DFT results

At the rVV10 level, VSnPtSe6 (Cm) (spins alternating (010) planes) shows a net magnetic moment of 0.0 μB per atom.
According to PET-OMat-S (machine-learned potential), PdNiSn2 (P4mm) (+4.5% biaxial strain in the (001) plane) has a volume of 20 Å³ per atom.
At the DFT (PBEsol) level, BaAu2HfSe4 (I222) (remark: doubtful) shows a static dielectric constant of 15.
At the DFT (PBEsol) level, SrCaCo4C4 (No. 97) shows a volume of 15 Å³ per atom.
At the PBEsol0 level, CdHgZn6Te8 (No. 8) (+3% uniaxial strain along [010]) shows a computed smallest direct gap of 1.911 eV.
In the lab, unstrained CdO (Fm-3m) shows a volume of 12.95 Å³/atom (diffraction). According to PET-MAD-S 1.6 (machine-learned potential), CdO (Fm-3m) (+1% biaxial strain in the (001) plane) has a volume of 13 Å³ per atom.
According to r²SCAN-L, D022 TaPd3 (No. 139) (+2.4% uniaxial strain along [100], other dimensions held) has a density of states within about 0.2 eV of the Fermi level of 0.385 states/eV per atom and a mean Fermi velocity of 5.081 10⁵ m/s.
According to r2SCAN meta-GGA, Pb4SnS4Te (No. 107) (+1% uniaxial strain along [100], other dimensions held) has a mean electron effective mass of 0.23 electron masses.
According to HSE06+D3, La2GeBr2 (No. 166) has a computed band gap of 0.8 eV.
At the DFT (PBEsol) level, Pt2PdMn3 (No. 156) (spins alternating (11-20) planes) shows a density of states within about 0.4 eV of the Fermi level of 0.932 states/eV per atom, a largest spin moment on one atom of 3.498 μB and an energy relative to the ferromagnetic start of -277.1 meV per Mn atom.
According to r²SCAN+rVV10, HfSnSe4 (No. 164) (+2% biaxial strain in the (0001) plane, other dimensions held) has a computed smallest direct gap of 1.389 eV.
According to GW (G₀W₀@HSE06), K3Cd2F7 (No. 139) (on the lattice of K3Zn2F7) has an onset of strong absorption (10 per μm) of 10.01 eV, a reflectance at 589 nm of 2.858 %, a refractive index at 589 nm of 1.407, an extinction coefficient at 589 nm of 0.000, a refractive index at 193 nm of 1.459 and an extinction coefficient at 193 nm of 0.000.
According to BEEF-vdW, ThCuPO (No. 129) has a density of states within about 0.2 eV of the Fermi level of 0.047 states/eV per atom.
According to HSEsol, MnAu8Cu2 (No. 12) (+1.5% biaxial strain in the (100) plane, other dimensions held) has a net magnetic moment of 0.4 μB per atom.
At the DFT (PBEsol) level, YAgSi (No. 189) shows a density of states within about 0.2 eV of the Fermi level of 0.163 states/eV per atom.
According to r2SCAN meta-GGA, Ag12CuAu (No. 65) (+1% uniaxial strain along [100]) has a longest distance from Au to its first shell of neighbours of 2.890 Å.